DFT results

monoclinic Rb<sub>2</sub>PbBr<sub>4</sub> (C2/m, #12) by r2SCAN meta-GGA -> cell volume per atom 37.5 A^3/atom
rhombohedral KNa<sub>2</sub>YCl<sub>6</sub> (R3, #146), +3% biaxial strain in the (0001) plane by HSE06 hybrid DFT -> cell volume per atom 29.7 A^3/atom
tetragonal CeCoNiP<sub>2</sub> (P4/nmm, #129) by SevenNet-l3i5 (machine-learned potential) -> cell volume per atom 14.6 A^3/atom
hexagonal calcium fluoride (P6<sub>3</sub>/mmc, #194), at 8 GPa by DFT (PBEsol) -> cell volume per atom 10.9 A^3/atom; vs experiment: CaF2 (Fm-3m) at ambient pressure: volume = 13.58 Å³/atom (diffraction)
SnPt2SeS2 (C2/m) by r2SCAN meta-GGA -> cell volume per atom 21.1 A^3/atom
rhombohedral Co<sub>3</sub>CuAl<sub>3</sub> (R3m, #160), -1.5% uniaxial strain along [0001] by PET-OMat-S (machine-learned potential) -> cell volume per atom 12.6 A^3/atom
La2Sn2O7 (Fd-3m) by PET-OMAD-S (machine-learned potential) -> cell volume per atom 14.0 A^3/atom
triclinic C<sub>30</sub>H<sub>32</sub>N<sub>2</sub>O<sub>2</sub> (P-1, #2), at 3 GPa by r2SCAN+D3(BJ) -> cell volume per atom 7.3 A^3/atom; vs experiment: C30H32N2O2 (P-1) at ambient pressure: volume = 9.14 Å³/atom (293 K, diffraction)
tetragonal Sc<sub>2</sub>ZnSb<sub>4</sub> (P-4m2, #115), -0.8% biaxial strain in the (001) plane by PET-MAD-S 1.6 (machine-learned potential) -> cell volume per atom 24.1 A^3/atom
Pd9Ni2Au (P4/mmm), at 12 GPa by DFT (PBEsol) -> cell volume per atom 13.4 A^3/atom
NaFeP (P4/nmm), at 1.5 GPa by r2SCAN meta-GGA -> cell volume per atom 15.4 A^3/atom
θ-MnN (I4/mmm) by MACE-MPA-0 (machine-learned potential) -> cell volume per atom 9.1 A^3/atom
FeCo2Ni9 (P4/mmm), at 8 GPa by SevenNet-0 (machine-learned potential) -> cell volume per atom 10.5 A^3/atom
tetragonal Cd<sub>4</sub>SnO<sub>5</sub> (I4, #79) by DFT (PBEsol) -> cell volume per atom 13.5 A^3/atom
trigonal Hf<sub>4</sub>Si<sub>2</sub>CP (P-3m1, #164) by r2SCAN meta-GGA -> cell volume per atom 16.9 A^3/atom
CuPN2 (I-42d), -0.8% uniaxial strain along [001] by HSE06 hybrid DFT -> cell volume per atom 9.6 A^3/atom